Within DFT-LDA, D03 AlFe<sub>3</sub> is found to have a maximum atom-resolved spin moment of 2.190 Bohr magnetons. In experiments on it, the ordered moment is 2.14 μB (D03, for Fe, the other Fe site, not Fe1).

Within GGA-PBEsol, Bi substituting for Te in Pb3Se2Te (P-3m1) (under -1.5% of biaxial strain in the (0001) plane ({111} on the underlying cubic axes), 1 in 4) is found to have an a-axis lattice constant of 4.324 angstrom, a unit-cell edge length c of 10.95 angstrom, an average bond length at the dopant site (6 nearest neighbors) of 3.156 angstrom and an atomic volume change ΔΩ/Ω<sub>0</sub> of -0.062 %.

Within r²SCAN, In3GaSe3S (Pm) is found to have a computed min. direct gap of 0.889 eV.

O replacing N in a sheet of TiNI (substituted fraction x = 1/8) was studied in DFT-LDA (remark: doubtful), where its workfunction equals 4.96 eV.

Within DFT-LDA, the (110) surface of VN (F-43m) (thickness t = 13.8 Å) is found to have a surface formation energy of 1.93 J/m^2.

Within DFT-LDA, a neutral S vacancy (site 1 of 4) in ordered Cd<sub>0.2</sub>Zn<sub>0.8</sub>S<sub>0.8</sub>Se<sub>0.2</sub> (Cm) (30-atom cell, chemical potentials of the pure elements) (remark: doubtful: it includes the strain energy of another functional's geometry) is found to have a defect formation energy of 4.46 eV.

Within DFT-LDA, a 2D sheet of PbSn<sub>2</sub>GeSe<sub>4</sub> (remark: doubtful) is found to have a mixing energy relative to isostructural SnGeSe<sub>2</sub> and SnPbSe<sub>2</sub> sheets of -2.149 meV/atom.

Ta3NbW4 (Pmmm) was studied in optB88-vdW, where its density of electronic states g(E) within roughly 0.4 eV on either side of the Fermi level equals 0.731 states/eV per atom and its mixing enthalpy with respect to Pmmm Ta<sub>3</sub>W<sub>5</sub> and Pmmm Ta<sub>3</sub>Nb<sub>5</sub> equals -12.34 meV/atom.

Within HSE03, the (100) surface of ordered Ge<sub>0.75</sub>Si<sub>0.25</sub> (P-4m2) (hydrogen-terminated film, 5.9 Å thick) is found to have a computed min. direct gap of 1.976 eV.

The (010) surface of WHfO<sub>4</sub> (Cmmm) (thickness t = 10.5 Å) was studied in GGA-PBE, where its average nearest-neighbor distance equals 1.998 angstrom, its film thickness (nucleus to nucleus) equals 9.528 angstrom and its shortest interatomic distance d<sub>min</sub> equals 1.912 angstrom.

Within DFT-LDA, the (010) surface of WGeSi (Cm) (thickness t = 9.2 Å) (remark: doubtful: it includes the strain energy of another functional's geometry) is found to have a surface formation energy of 2.28 J/m^2.

Within r²SCAN, MoW<sub>2</sub>Ge<sub>2</sub>Si<sub>4</sub> (Fmm2) is found to have a computed band gap of 0.00 eV.

Ti substituting for Sb (3-fold site) in Sb2S3 (Pnma) (1 in 16) was studied in PBE+D3(BJ), where its a-axis lattice constant equals 11.09 angstrom, its lattice parameter b equals 3.843 angstrom, its unit-cell edge length c equals 10.66 angstrom, its average bond length at the dopant site (3 nearest neighbors) equals 2.507 angstrom and its atomic volume change ΔΩ/Ω<sub>0</sub> equals -2.843 %.

A neutral Al antisite on the Ag site in Al<sub>3</sub>Ag (P-1) (supercell of 32 atoms) was studied in GGA-PBE, where its density of electronic states g(E) within roughly 0.4 eV on either side of the Fermi level equals 0.355 states/eV per atom.

Within PET-MAD-S 1.6 (machine-learned potential), a neutral S vacancy in TaSnS2 (P63/mmc) (32-atom cell, from the pure elements) is found to have a defect formation energy of 4.10 eV.

A neutral Sr vacancy in ordered SrHf<sub>0.5</sub>Ti<sub>0.5</sub>O<sub>3</sub> (I4/m) (40-atom cell, chemical potentials of the pure elements) was studied in GGA-PBE (remark: doubtful: it includes the strain energy of another functional's geometry), where its defect formation energy equals 8.29 eV.

Within GGA-PBE, the (100) surface of ordered AlP<sub>0.5</sub>As<sub>0.5</sub> (P-4m2) (thickness t = 6.0 Å) is found to have an ionization potential of 5.46 eV.

SiGe7 (P-43m) was studied in PET-MAD-S 1.6 (machine-learned potential), where its frequency of the highest optical mode at Γ in the computed cell equals 370.2 cm-1 and its mixing enthalpy (reference states: Si and Ge, both in space group Fd-3m) equals 1.501 meV/atom.

Within r²SCAN, Re substituting for Mo (site 2 of 2) in WMoS2Se2 (Pm) (12.5% Re) is found to have a computed widest band gap in the vicinity of the Fermi level of 0.785 eV and a computed occupied-unoccupied gap of 0.000 eV. Experimentally, WMoS2Se2 (alloy, P63/mmc) has an optical gap of 1.74 eV (nanostructure, UV-Vis absorbance).

Within GGA-PBEsol, the (11-20) surface of WP (P-6m2) (thickness t = 6.4 Å) is found to have a workfunction of 4.68 eV.

A 2D sheet of Sn<sub>2</sub>GeSe<sub>6</sub> (P-31m) (3 ML) was studied in PBE+D3(BJ), where its average nearest-neighbor distance equals 2.622 angstrom, its separation of the outermost nuclei along the surface normal equals 15.19 angstrom and its average interlayer spacing equals 6.028 angstrom.

GaInS<sub>3</sub> (R3c) was studied in SCAN, where its computed band gap equals 0.80 eV. Experiment gives GaInS3 (P61) a band gap of 2.73 eV (imaging spectroscopic ellipsometry).

A neutral interstitial Li atom in Ge<sub>11</sub>Si (P1) (supercell of 36 atoms, under silicon-rich conditions) was studied in AM05 (remark: doubtful: it includes the strain energy of another functional's geometry), where its defect formation energy equals 0.17 eV.

Within PET-OMAD-S (machine-learned potential), TiMoAl6 (C2/m) is found to have an atomic volume of 15.1 A^3/atom.

Within PET-OMat-S+D3(BJ) (machine-learned potential), the (010) surface of BaSbBr (Fdd2) (thickness t = 7.7 Å) is found to have a surface formation energy of 0.40 J/m^2.

Within r²SCAN, the (110) surface of zinc blende HfC (thickness t = 3.5 Å) (remark: doubtful: it includes the strain energy of another functional's geometry) is found to have a surface formation energy of 2.11 J/m^2. When HfC (phase not stated) is measured, the mean surface energy is 1.825 J/m² (1773 K, multiphase equilibrium).

The (001) surface of SC16 GaAs (thickness t = 3.5 Å) was studied in r²SCAN, where its ionization potential equals 5.71 eV. In experiments on GaAs (F-43m), the ionisation energy is 5.4 eV ((001) face, c(2x8) reconstruction, corrected value, ultraviolet photoemission).

Within DFT-LDA, Al replacing Ti in SnTiSe<sub>4</sub> (P-3m1) (+1% biaxial strain in the (0001) plane, 1/4 doping) (remark: doubtful: it includes the strain energy of another functional's geometry) is found to have a substitutional energy of 1.48 eV.

The (001) surface of Cu<sub>2</sub>Ti (Cmcm) (thickness t = 4.4 Å) was studied in PET-OMAD-S (machine-learned potential) (remark: doubtful), where its surface formation energy equals 1.67 J/m^2.

Cd2AsBr (P3m1, no. 156) was studied in GGA-PBEsol, where its ΔH<sub>f</sub> equals -0.32 eV/atom.

The (100) surface of Ni<sub>4</sub>ReMo (C2/m) (thickness t = 3.8 Å) was studied in GGA-PBE, where its average nearest-neighbor distance equals 2.529 angstrom, its film thickness (nucleus to nucleus) equals 2.505 angstrom and its shortest interatomic distance d<sub>min</sub> equals 2.505 angstrom.

Within HSE03, BAs (P63/mmc) is found to have a computed band gap of 0.00 eV. Measurements on BAs (zincblende, F-43m) find a band gap of 1.82 eV.